1. CsLiHgS2 (space group I-4m2): PET-MAD-S 1.6 (machine-learned potential) cell volume per atom 26 Å3/atom
2. MgHf₂Zr (space group #99): PET-MAD-S 1.6 (machine-learned potential) (remark: without LO-TO splitting) highest optical phonon frequency at Γ 218 cm^-1
3. Sr₂Ca₄Te₃Se₃ (space group #12): DFT-PBEsol directionally averaged hole effective mass (harmonic mean) 0.355 m_0, G_H 27.32 GPa, VRH Young's modulus 67.66 GPa, frequency of the highest optical mode at Γ in the computed cell 222.8 cm^-1, ΔH_mix relative to SrCa₂Te₃ (Immm) and SrCa₂Se₃ (Immm) 22.89 meV atom⁻¹, ν_H 0.238
4. SnSe₂O₆ (space group #14), +1.2% biaxial strain parallel to (100): revTPSS calculated smallest valence-to-conduction band gap at the same k-point 3.857 eV
5. Ti₅Rh (space group #123): DFT-PBEsol (remark: without LO-TO splitting) highest optical phonon frequency at Γ 305 cm^-1
6. β-CuCNS (space group #186): DFT-PBEsol lowest optical-branch frequency at the BZ center (negative for an imaginary mode) 28.73 cm^-1, lattice thermal conductivity κ_L along c at 300 K 5.255 W m⁻¹ K⁻¹
7. ZnSe (zinc selenide), +3% [110] uniaxial strain: r2SCAN+D3(BJ) calculated smallest valence-to-conduction band gap at the same k-point 1.844 eV [experiment: unstrained ZnSe (F-43m): band gap = 2.7 eV (bulk)]
8. Zr₈CN (space group #225): SevenNet-l3i5 (machine-learned potential) G_H 37.60 GPa, VRH Young's modulus 102.1 GPa, C11 190.8 GPa, C12 83.54 GPa, C44 29.54 GPa, ν_H 0.357
9. RbKMg2P2 (space group P4mm): DFT (r2SCAN) calculated E_g 2.1 eV
10. KRb2Cu3AsP (space group R3m): r2SCAN+D3(BJ)-ATM formation enthalpy -0.4 eV atom⁻¹
11. Ag₁₀PtAu (space group #69), (100) biaxial strain, ε_∥ = +3%, ε_⊥ = 0: HSEsol near-Fermi-level density of states (DOS, window half-width ≈ 0.4 eV) 0.239 states/eV per atom, strain energy E_s 23.09 meV atom⁻¹, mean biaxial stress (tension positive) 6.764 GPa
12. In3Al2SbTe6 (space group C2/m): SevenNet-0 (machine-learned potential) formation enthalpy -0.3 eV atom⁻¹
13. CsKAgSb (space group #40): DFT (r2SCAN) CBM effective mass 0.69 m_0
14. Li₂SnO₃ (lithium stannate) (space group #65): r2SCAN+D3(BJ)-ATM mean clamped-ion dielectric constant 3.384, long-wavelength refractive index n_∞ averaged over polarisation directions 1.840
15. NaInPbO₄ (space group #82): DFT (r2SCAN) lowest optical-branch frequency at the BZ center (negative for an imaginary mode) 120.5 cm^-1, mean clamped-ion dielectric constant 3.680, long-wavelength refractive index n_∞ averaged over polarisation directions 1.919
16. MgCdSi₂As₄ (space group #82), [110] axis strained by +2.4%, remaining dimensions unchanged: DFT (r2SCAN) (remark: without LO-TO splitting) highest optical phonon frequency at Γ 383 cm^-1
17. Cs3F2I (space group P-3m1): hybrid DFT (HSE06) calculated smallest valence-to-conduction band gap at the same k-point 4.284 eV
18. Ru₂GeSi (space group #225): DFT-PBEsol bulk modulus B_0 258 GPa
19. In₄GaBP₆ (space group #21): DFT-PBEsol CBM effective mass 0.10 m_0
20. W3Al4 (space group I4/mmm): hybrid DFT (HSE06) formation enthalpy 0.0 eV atom⁻¹
21. Sr2CN2F2 (space group P-3m1): HISS (remark: doubtful) directionally averaged hole effective mass (harmonic mean) 6.032 m_0
22. NbW₃CN₃ (space group #38): hybrid DFT (HSE06) formation enthalpy -0.4 eV atom⁻¹
23. YTiF₆ (space group #225): DFT-PBEsol cell volume per atom 18 Å3/atom
24. Cd₃HgS₂Te₂ (space group #160): DFT-PBEsol C44 12.12 GPa, ν_H 0.364, aggregate compressional wave velocity V_P 3.338 km s⁻¹, shear sound speed (polycrystalline) 1.544 km s⁻¹, elastic-constant Debye temperature T_D 167.8 K
25. CaRu₃B₂ (space group #191): SevenNet-l3i5 (machine-learned potential) C44 106.1 GPa, ν_H 0.341, aggregate compressional wave velocity V_P 6.557 km s⁻¹, shear sound speed (polycrystalline) 3.225 km s⁻¹, elastic-constant Debye temperature T_D 453.9 K
26. Ag2ZnPbS4 (space group I-4), -1% biaxial strain in the (001) plane: r2SCAN+rVV10 cell volume per atom 23 Å3/atom
27. ZrTi₄VN₆ (space group #156): r2SCAN+SOC calculated E_g 0.0 eV
28. Bi₂O₂Se (bismuth oxyselenide) (space group #139): DFT-PBEsol cell volume per atom 18 Å3/atom [experiment: volume = 18.49 Å³/atom (diffraction)]
29. CaC₂N₂SeS (space group #2): MACE-MPA-0+D3(BJ) (machine-learned potential) cell volume per atom 19 Å3/atom
30. Cu₂CdGeTe₂Se₂ (space group #42): rev-vdW-DF2 formation enthalpy -0.2 eV atom⁻¹
31. Nb₂Co (space group #140): PET-OMat-S (machine-learned potential) (remark: without LO-TO splitting) highest optical phonon frequency at Γ 291 cm^-1
32. M-type LuTaO4 (space group C2/c): DFT (r2SCAN) calculated E_g 4.6 eV